PBEsol gives layered lithium chromium oxide (AFM, alternating (11-20) planes) a magnetic moment of 0.00 μB per atom.
r2SCAN+rVV10 predicts that SiCl4 (silicon tetrachloride) (I-43m) (1 GPa) has an onset of strong absorption (10 per μm) of 6.836 eV, a reflectance at 589 nm of 6.860 %, a refractive index at 589 nm of 1.710, an extinction coefficient at 589 nm of 0.000, a refractive index at 193 nm of 2.129 and an extinction coefficient at 193 nm of 0.004.
HSE06 gives AlHg2AgS4 (I-42m) a calculated band gap of 1.60 eV.
PET-OMat-S (machine-learned potential) predicts that CrCo5 (P-62m) has a volume of 10.8 Å³ per atom.
r²SCAN predicts that AuZrPO5 (C2/c) has an electron effective mass of 0.73 electron masses.
r²SCAN gives Pb2Ag2LaCa (P-3m1) (same cell size and shape as CaLaCu2Pb2) a mean distance to the nearest neighbour of 2.881 Å and a mean distance from the Ag site to its 3 nearest neighbours of 2.723 Å.
r2SCAN+D3(BJ) gives SbTeSe4 (C2/c) a density of states within about 0.4 eV of the Fermi level of 0.353 states/eV per atom.
r²SCAN gives Cu3Ag3In2 (R-3m) (+3% biaxial strain in the (10-10) plane) (remark: doubtful) an energy relative to the unstrained cell of 6.044 meV/atom.
PBEsol predicts that orthorhombic cadmium diphosphide (+1% (100) biaxial strain) has a hole mass (harmonic mean over directions) of 0.547 m_e, an energy relative to the unstrained cell of 1.298 meV/atom and a mean in-plane stress, positive in tension of 0.919 GPa.
LDA predicts that CrB-type scandium monosilicide (8 GPa) has a density of states within about 0.2 eV of the Fermi level of 0.522 states/eV per atom and a mean Fermi velocity of 4.234 10⁵ m/s.
HSEsol predicts that Al5Zn2Ti (C2/m) has a calculated band gap of 0.00 eV.
PBEsol gives Al8Ni2Rh4PtIr (Imm2) a volume of 13.1 Å³ per atom.
SOGGA11 gives CuUCsSe3 (Cmcm) a magnetic moment of 0.33 μB per atom.
PBEsol predicts that ordered Ta1.5Nb0.5Mo (I4/mmm) has a volume of 16.7 Å³ per atom.
MACE-MPA-0 (machine-learned potential) predicts that NiNb2O6 (nickel niobate) (P-42_1m) has an energy relative to the Cmmm order of -10.14 meV/atom.
N12-SX gives AgInTe2 (silver indium telluride) (I-42d) a volume of 34.2 Å³ per atom. In the lab, AgInTe2 (I-42d) shows a volume of 33.02 Å³/atom (diffraction).
r2SCAN+D3(BJ) gives Bi2CuAuO2S2 (P-4m2) an onset of strong absorption (10 per μm) of 1.630 eV, a reflectance at 589 nm of 35.26 %, a refractive index at 589 nm of 3.657, an extinction coefficient at 589 nm of 0.953, a refractive index at 193 nm of 2.272 and an extinction coefficient at 193 nm of 2.176.
PET-MAD-S 1.6 (machine-learned potential) predicts that YPd2Sn2 (I4/mmm) has a lowest optical phonon at the zone centre (negative if imaginary) of 31.32 cm⁻¹.
PBEsol predicts that GeSiO3 (P2/c) (on the lattice of SnSiO3) has a calculated band gap of 3.42 eV.
PET-OMat-S (machine-learned potential) gives W8NbMo2 (C2/m) (6 GPa) a volume of 15.9 Å³ per atom.
r²SCAN predicts that CdZnO2 (P3m1) has a density of 6.194 g/cm³, a mean distance to the nearest neighbour of 2.032 Å, a lattice constant a of 3.393 Å, a lattice constant c of 22.57 Å and a mean distance from the O site to its 4 nearest neighbours of 2.096 Å.
LDA gives Ti4Ir2Si3Ge (Immm) a calculated band gap of 0.00 eV.
GFN1-xTB (tight binding) predicts that ordered InAs0.5P0.5 (P4/mmm) has a volume of 19.7 Å³ per atom.
HSE06 predicts that Fe2InGa3Se8 (C2) (spins alternating (001) planes) has a calculated smallest direct gap of 1.761 eV and a largest spin moment on one atom of 3.481 μB.